Calculations on Rb4HIBr2 (P2/m) with PBEsol (remark: doubtful) yield a hole eff. mass (directional harmonic avg.) of 4.574 m0.
With HSE06, we obtain for Hf2Au2CuZnAl2 (P-4m2) a theoretical electronic band gap of 0.00 eV.
Calculations on CsRbMg2P2 (P4mm) with DD-r2SCANH yield a theoretical minimum direct band gap of 2.746 eV.
As measured, SiC (R3m) at ambient pressure has a volume of 10.33 Å³/atom (diffraction). With GFN1-xTB (tight binding), we obtain for SiC (Imm2) (under an applied pressure of 10 GPa) a volume per atom of 11.1 A^3/atom.